At the DFT-PBEsol level, Al2GaIn2Sb5 (R3m, #160) (under 1 GPa) shows a minimum optical phonon frequency ω_min at the Γ point (imaginary modes negative) of 26.41 1/cm.

According to DFT-PBEsol, TiV2CN2 (Cm) has a heat of formation of -1.0 eV atom⁻¹.

At the DFT-r2SCAN level, Mg3V2O8 (magnesium orthovanadate) (R-3m, #166) shows a static dielectric constant ε0 of 9. Experimentally, Mg3V2O8 (Cmce) has a static permittivity of 9.4 (ceramic, microwave frequency).

At the DFT-PBEsol level, Mg3IrAu2 (P4/mmm) shows a bulk resistivity × MFP, basal plane of 13.09 10⁻¹⁶ Ω m², a ρλ figure of merit for c-axis transport of 11.24 10⁻¹⁶ Ω m², a Poisson's ratio νH in the Hill approximation of 0.317, a longitudinal wave speed cL in a polycrystal of 3.894 km/s, an isotropic aggregate VS of 2.014 km/s and an elastic-constant Debye temperature TD of 264.6 K.

At the DFT-r2SCAN level, Ba2Ca2O2SeTe (P3m1) (remark: without LO-TO splitting) shows a maximum zone-center phonon frequency (no LO-TO splitting) of 546 1/cm.

At the DFT-r2SCAN level, GeSi (R-3m, #166) (biaxially strained by +1% in the (11-20) plane) shows a cell volume per atom of 22 Å^3/atom.

According to DFT-HSE06, GaPt2SrTi (I-4m2, #119) (biaxially strained by -1.5% in the (001) plane) has a calculated band gap of 0.0 eV.

According to PBEsol+SOC, Fe2NNiZn (P4/mmm, #123) has a magnetization M of 0.8 μB per atom.

According to PET-MAD-S 1.6 (machine-learned potential), O8PSc2V (I-4m2, #119) has a bulk modulus B0 of 155 GPa.

According to LC-ωPBE, Mg3N2 (P-3m1) has a calculated band gap of 8.2 eV. In experiments on Mg3N2 (Ia-3), the band gap is 2.8 eV.

According to PET-OMat-S+D3(BJ) (machine-learned potential), NiO2 (nickel dioxide) (P6_3mc, #186) (remark: without LO-TO splitting) has a maximum zone-center phonon frequency (no LO-TO splitting) of 660 1/cm.

At the DFT-HSE06 level, wurtzite InP (P63mc) (-0.8% biaxial strain in the (11-20) plane) shows a calculated direct band gap of 1.498 eV. In the lab, InP (P63mc) shows a band gap of 1.42 eV (nanostructure, 300 K, photoluminescence).

According to HSEsol, Ag2Sb (Fm-3m, #225) (with the lattice vectors of Rh2Sb) has a calculated band gap of 0.0 eV.

At the TASK level, At3Ba4BrH4 (I4mm, #107) shows a hole eff. mass (directional harmonic avg.) of 0.746 m_e.

According to DFT-r2SCAN, AuNb (P4/nmm, #129) has a heat of formation of -0.1 eV atom⁻¹.

According to PET-OMat-S (machine-learned potential), CuLa2Sc (P4mm, #99) has a bulk modulus B0 of 38 GPa.